Formula & Space group & Case & Theory & Remark & Result & measured \\
\hline
SC16 aluminium arsenide & - & - & PBE0 & - & calculated E$_{g}$^dir 1.708 eV & AlAs (F-43m): smallest direct gap 3.1 eV \\
KRbC$_{2}$O$_{2}$ & Cmcm, no. 63 & +1.5% uniaxial strain along [010] & HSE & - & calculated E$_{g}$^dir 3.368 eV; E$_{strain}$ 0.694 meV/atom; uniaxial stress (+ tensile, − compressive) 1.039 GPa & - \\
Sn2GeSeTe2 & P3m1 & -2% biaxial strain in the (0001) plane & HSE12s & - & calculated E$_{g}$^dir 0.544 eV & - \\
Zn$_{4}$Cd$_{4}$Se$_{7}$Te & P3m1, no. 156 & +6.75% shear strain between [11-20] and [0001] & BEEF-vdW & doubtful: the gap is so narrow that the bands may be crossed or inverted & calculated E$_{g}$^dir 0.030 eV & - \\
tellurantimony (diantimony tritelluride) & - & +1.2% shear strain between [11-20] and [1-100] & HSE06+D3 & - & calculated E$_{g}$^dir 0.361 eV; E$_{strain}$ 0.431 meV/atom; τ$_{shear}$ 0.357 GPa & - \\
HfSnS4 & P-3m1 & - & MGGAC & - & calculated E$_{g}$^dir 2.459 eV & - \\
Mg$_{2}$AsN$_{3}$ & Cmc2$_{1}$, no. 36 & +1.12% shear strain between [100] and [001] & LAK & - & calculated E$_{g}$^dir 3.844 eV & - \\
CH$_{7}$N$_{7}$O$_{4}$ & Pc, no. 7 & - & rVV10 & doubtful: the cell isn't fully relaxed & calculated E$_{g}$^dir 2.137 eV & - \\
CdZnO2 & P3m1 & -0.5% uniaxial strain along [1-100] & HSE & - & calculated E$_{g}$^dir 1.281 eV & - \\
beryllium monoxide & P4$_{2}$/mnm, no. 136 & +3% biaxial strain in the (100) plane & HSE & - & calculated E$_{g}$^dir 8.723 eV; directional harmonic mean hole mass ⟨1/m$_{h}$*⟩⁻¹ 1.345 m_0; median photon energy of the optical transitions 16.06 eV; E$_{strain}$ 16.74 meV/atom; mean in-plane stress (negative in compression) 12.50 GPa & unstrained BeO (wurtzite, P63mc): band gap 10.6 eV \\
SbAs$_{3}$Te$_{6}$ & P2$_{1}$/m, no. 11 & +1.2% biaxial strain in the (001) plane & TM & - & calculated E$_{g}$^dir 0.559 eV & - \\
C6H8N2O3 & C2/c & at 1.5 GPa & rVV10 & - & calculated E$_{g}$^dir 3.029 eV & - \\
carbon dioxide & P4$_{2}$/mnm, no. 136 & at 3 GPa & r²SCAN+D3(BJ) & - & calculated E$_{g}$^dir 8.088 eV & - \\
Mg2ZnAs2 & Ibam & +1.5% uniaxial strain along [001] & HSE & - & calculated E$_{g}$^dir 0.212 eV & - \\
ZnYPTe & R$\bar{3}$m, no. 166 & - & HSEsol & - & calculated E$_{g}$^dir 0.595 eV & - \\
PS$_{2}$ & C2, no. 5 & on the lattice of AsS2 & HSE06+D3 & - & calculated E$_{g}$^dir 3.059 eV & - \\